First-principles data

1. magnesium antimonate (P42/mnm): DFT (PBE) calculated largest spacing between adjacent energy levels near the Fermi level 1.285 eV, calculated occupied-unoccupied gap 1.285 eV; vs lab value: optical gap = 4.3 eV (powder, optical)